| formula | space group | case | method | remark | result | expt. |
|---|---|---|---|---|---|---|
| Ta2O5 (010) surface | Cmmm | 19.5 Å thick layer | HSE06@PBE | - | computed minimum direct band gap 3.855 eV | bulk Ta2O5 (Amm2): band gap = 4.0 eV (powder, diffuse reflectance) |
| PtCoSi4 (11-20) surface | R-3m | 7.7 Å thick layer | GGA-PBEsol | - | mean nearest-neighbour distance 2.325 Å; z_max − z_min of the slab's atomic positions 6.017 Å; minimum nearest-neighbour distance 2.264 Å | - |
| SiO2 (100) surface | I4_1/amd | 7.0 Å thick layer | GGA-PBEsol | - | VBM depth below vacuum 7.16 eV | SiO2 (amorphous): ionisation energy = 9.4 eV |
| monoclinic WZnO4 (001) surface | - | 7.5 Å thick layer | HSE06@PBE | - | computed minimum direct band gap 4.755 eV | - |
| InTlN2 | P3m1 | N(i)×, 32-atom supercell, referenced to the pure elements | PBE+D3(BJ) | doubtful: it includes the strain energy of another functional's geometry | formation enthalpy 3.34 eV | - |
| Ti2ZrHfO8 | Cm | V(O)× (site 2 of 8), 36-atom supercell, referenced to the pure elements | GGA-PBEsol | - | formation enthalpy 5.73 eV | - |
| Si4Ge3Sn | Pmm2 | neutral Si vacancy (site 1 of 4), 32-atom cell | LAK | - | computed HOMO-LUMO gap 0.000 eV | - |
| Ni4HfAsP | Cmmm | - | LDA | doubtful: it includes the strain energy of another functional's geometry | ΔEf -0.71 eV per atom | - |